[DFT (PBEsol)] wurtzite Al0.67Sc0.33N with Ge on 6.25% of the cation sites and compensating vacancies on 2.08% of the cation sites, stress-free, one quasi-random Al28Sc16Ge3N48 cell (remark: not checked against measurements): unit-cell parameter a = 3.274 Å, c-axis lattice constant = 4.985 Å
[DFT (PBEsol)] wurtzite GaN containing 25 at.% scandium relative to total cations, (0001) film at -1% biaxial strain, one quasi-random Ga36Sc12N48 cell (remark: not checked against measurements): unit-cell parameter a = 3.236 Å, c-axis lattice constant = 5.243 Å
[DFT (PBEsol)] polar orthorhombic (Pca21) ZrO2 with Y on 6.25% of the cation sites, Ce on 3.12% of the cation sites and compensating vacancies on 1.56% of the O sites, stress-free, one quasi-random Zr29Y2CeO63 cell: unit-cell parameter a = 5.269 Å, b = 5.079 Å, c-axis lattice constant = 5.110 Å
[r2SCAN meta-GGA] IrPdB (space group Fdd2), axes c < a < b: a-axis lattice constant = 8.793 Å, lattice constant b = 10.175 Å, c lattice constant = 6.645 Å; vs measured: a = 8.771, b = 10.131, c = 6.621 Å (diffraction, on the paper's own axes)
[r2SCAN+rVV10] rock salt AlN with Zn on 12.5% of the cation sites and Mo on 4.17% of the cation sites, stress-free, one quasi-random Al40Zn6Mo2N48 cell (remark: not checked against measurements): unit-cell parameter a = 4.092 Å
[r2SCAN meta-GGA] yttrium-doped Hf0.5Zr0.5O2 in the polar Pca2_1 phase, Y on 6.25% of cation sites with compensating V_O on 1.56% of O sites, (001) film at -3% biaxial strain, one quasi-random Hf15Zr15Y2O63 cell (remark: not checked against measurements): unit-cell parameter a = 5.120 Å, b = 4.915 Å, c-axis lattice constant = 5.211 Å
[r2SCAN+rVV10] polar orthorhombic (Pca21) HfO2 with Co on 3.12% of the cation sites and compensating vacancies on 1.56% of the O sites, stress-free, one quasi-random Hf31CoO63 cell (remark: not checked against measurements): unit-cell parameter a = 5.223 Å, b = 5.014 Å, c-axis lattice constant = 5.053 Å
[DFT-LDA] Mg/Ta co-doped rocksalt AlN with 33.3% Mg and 16.7% Ta on the cation sites, stress-free, one quasi-random Al24Mg16Ta8N48 cell (remark: not checked against measurements): unit-cell parameter a = 4.181 Å
[r2SCAN meta-GGA] wz-GaN:Ca,Sn with 12.5% Ca and 12.5% Sn as percentages of all cation sites, stress-free, one quasi-random Ga36Ca6Sn6N48 cell (remark: not checked against measurements): unit-cell parameter a = 3.303 Å, c-axis lattice constant = 5.311 Å
[r2SCAN meta-GGA] LaRh3Si2 (space group Imma), axes c < a < b: a-axis lattice constant = 7.143 Å, lattice constant b = 9.804 Å, c lattice constant = 5.629 Å
[r2SCAN meta-GGA] wurtzite Al0.67Sc0.33N containing 8.33 at.% boron relative to total cations, stress-free, one quasi-random Al28Sc16B4N48 cell (remark: not checked against measurements): unit-cell parameter a = 3.247 Å, c-axis lattice constant = 4.942 Å
[DFT-LDA] polar orthorhombic HfO2 with Ce substituting for 25% of the cations, stress-free, one quasi-random Hf24Ce8O64 cell: unit-cell parameter a = 5.243 Å, b = 5.097 Å, c-axis lattice constant = 5.118 Å
[DFT-LDA] strontium-doped ZrO2 in the polar Pca2_1 phase, Sr on 3.12% of cation sites with compensating V_O on 1.56% of O sites, (111) film at -3% biaxial strain, one quasi-random Zr31SrO63 cell (remark: not checked against measurements): unit-cell parameter a = 5.159 Å, b = 4.971 Å, c-axis lattice constant = 5.003 Å
[r2SCAN meta-GGA] cubic LaH2: a-axis lattice constant = 5.668 Å; vs measured: a = 5.667 Å (fluorite, X-ray diffraction)
[DFT-LDA] Sc-doped layered hexagonal ZnO with charge-compensating cation vacancies (Sc on 4.17%, vacancies on 2.08% of cation sites), layers held flat, stress-free, one quasi-random Zn45Sc2O48 cell: unit-cell parameter a = 3.381 Å, c-axis lattice constant = 4.416 Å
[DFT-LDA] calcium-doped HfO2 in the polar Pca2_1 phase, Ca on 3.12% of cation sites with compensating V_O on 1.56% of O sites, (001) film at -3% biaxial strain, one quasi-random Hf31CaO63 cell (remark: not checked against measurements): unit-cell parameter a = 5.030 Å, b = 4.831 Å, c-axis lattice constant = 5.129 Å